DFT results

We ran PBE on a (10-10)-cut slab of LiCl (ca. 14 Å thick, outermost chlorine exchanged for iodine) and found that its conduction band minimum below the vacuum level is 2.20 eV.
When a (11-20)-oriented trigonal MgCdZnTe₃ surface in P3m1, #156 (4.5 Å thin film) is calculated with PBE+D3, the conduction band minimum below the vacuum level is 3.27 eV.
When a (11-20)-oriented trigonal Ga₃AsSb₂ surface in P3m1, #156 (6.3 Å thin film) is calculated with PBE, the conduction band minimum below the vacuum level is 4.53 eV.
When a (11-20)-oriented hexagonal CdTe surface in P6₃mc, #186 (9.2 Å thin film) is calculated with revPBE+D3(BJ), the conduction band minimum below the vacuum level is 3.35 eV. Experimentally, CdTe (cubic, F-43m) has an electron affinity of 4.28 eV.
When a (11-20)-oriented trigonal CdZnO₂ surface in P3m1, #156 (10.1 Å thin film) is calculated with PBE, the conduction band minimum below the vacuum level is 5.01 eV.
We ran LDA on a (110)-oriented c-BP surface (9.6 Å thin film) and found that its conduction band minimum below the vacuum level is 5.32 eV.
We ran r2SCAN on a (11-20)-oriented trigonal InGaP₂ surface in P3m1, #156 (6.0 Å thin film) and found that its conduction band minimum below the vacuum level is 4.38 eV.
We ran PBE0@PBE on a (100)-oriented monoclinic Ga₂O₃ surface (17.9 Å thin film) and found that its conduction band minimum below the vacuum level is 4.04 eV. Measurements on it find an electron affinity of 4 eV (single crystal, (100) face, photoemission spectroscopy).
When a nanosheet of monoclinic InGaSeTe in Cm, #8 (1L) is calculated with LDA (remark: doubtful), the conduction band minimum below the vacuum level is 4.34 eV.
We ran PBEsol on a (0001)-oriented quartz-type GeO₂ surface (7.6 Å thin film) and found that its conduction band minimum below the vacuum level is 5.56 eV.
We ran HSE06@PBE on a nanosheet of Al₃GaTeSeS₂ (remark: doubtful) and found that its conduction band minimum below the vacuum level is 3.52 eV.
When the (0001) surface of In2O3 in P3121 (9.8 Å film) is calculated with PBE, the conduction band minimum below the vacuum level is 6.29 eV. In experiments on In2O3 (Ia-3), the electron affinity is 4.3 eV.